Calculated properties

Within r2SCAN, titanium at the chromium position (Ti_Cr) in Ca₂CrTaO₆ (C2/m) (1 of 4 replaced) (remark: not the ground state; doubtful: the moment doesn't fit the electron count, so bands are partly filled on this k-mesh) is found to have a total magnetization of the cell of 9.778 μB and a maximum atom-resolved spin moment of 2.529 μB. Be₂SiCN₄ (I4̄) was studied in RPA@r2SCAN, where its excess enthalpy over a mechanical mixture of I4̄2d BeCN₂ and I4̄2d BeSiN₂ equals 80.98 meV/atom. D024 TiPd3 (P63/mmc) was studied in SevenNet-l3i5 (machine-learned potential), where its E_f equals -0.7 eV atom⁻¹. As measured, TiPd3 (P63/mmc) has a formation enthalpy of -260 kJ/mol, or -0.674 eV per atom. Within HISS, the (110) surface of rock-salt americium phosphide (11.9 Å thick) is found to have a calculated band-gap energy of 0.0 eV. Within optB86b-vdW, Cu4SnGeTe6 (Cm) (remark: doubtful: it includes the strain energy of another functional's geometry) is found to have an excess enthalpy over a mechanical mixture of Cm Cu₂SnTe₃ and Cm Cu₂GeTe₃ of 2.038 meV/atom. Within sX-LDA, NaLuSe2 (R-3m) is found to have a calculated band-gap energy of 2.5 eV. Within HISS, a neutral gallium antisite on the cobalt site (Ga_Co) in ZrCoGa₂ (Cmcm) (periodic cell with 32 atoms) is found to have an electronic density of states near the Fermi level (within about 0.4 eV) of 0.223 states/eV per atom. Within LAK, the neutral gold vacancy (V_Au) in MgYAu₂ (P4/mmm) (periodic cell with 32 atoms) is found to have an electronic density of states near the Fermi level (within about 0.4 eV) of 0.466 states/eV per atom.